First-principles data

## AgSe3I in Pmna
r2SCAN+rVV10 results
net moment: 0.00 μB/atom

## Pd8P in Cmmm, (0 0 1) face
DFT (r2SCAN) results
surface energy: 1.59 J/m2

## UMoO6 in R3
DFT (r2SCAN) results
volume: 14.9 Å³/atom
measured: UMoO6 (P21/c): volume 16.21 Å³/atom (diffraction)

## phosphorus-doped ZnTe with a dopant concentration of 10^19.3 cm⁻³, grown at 1000 °C with anion share 0 and a hydrogen partial pressure of 10^0 bar
r2SCAN results
log10 of the holes per cm³: 19.30
supersaturation: -0.572 eV